DFT results

| formula | space group | case | functional | theoretical smallest direct gap [eV] | experimental value |
|---|---|---|---|---|---|
| alpha-GeTe | R3m | (0001) plane strained biaxially by +2% | PBE0@PBE | 1.542 | - |
| AlBNP | P3m1 | - | HSE06 | 2.218 | - |
| Al3PSb2 | I-4m2 | sheared by +3.38% between the [001] and [100] axes | HSE06@PBE | 1.402 | - |
| KF | Fm-3m | +1% biaxial strain in the (001) plane | rSCAN | 6.785 | unstrained KF (Fm-3m): band gap = 10.9 eV |
| rock-salt BaS | - | under 0.5 GPa | GW (G0W0 from PBE) | 3.600 | BaS (NaCl type, Fm-3m) at ambient pressure: smallest direct gap = 3.94 eV (single crystal, 2 K, direct gap at X point) |
| ZrSiC2 | R3m | [0001] axis strained uniaxially by +1.5% | HSE06@PBE | 1.740 | - |
| BeCdSSe | P3m1 | -2.25% biaxial strain in the (0001) plane | PBE0@PBE | 2.369 | - |
| cubic Rb2S | - | under 8 GPa | r²SCAN | 3.332 | - |
| cubic BAs | - | (001) plane strained biaxially by +1.5% | HSE06 | 3.901 | unstrained BAs (zinc blende, F-43m): smallest direct gap = 4.12 eV (300 K, spectroscopic ellipsometry) |
| sphalerite-type CdTe | - | under 4.5 GPa | HSE03 | 1.571 | CdTe (F-43m) at ambient pressure: band gap = 1.47 eV (300 K) |
| beta-Li3Sb | - | [111] axis strained uniaxially by -2.25% | GW (G0W0 from PBE) | 3.235 | Li3Sb (Fm-3m): smallest direct gap = 3.1 eV (film, optical) |
| B1 CaS | - | (111) plane strained biaxially by +0.8% | PBE+D3 | 3.128 | unstrained CaS (NaCl structure, Fm-3m): smallest direct gap = 5.34 eV (2 K, at X) |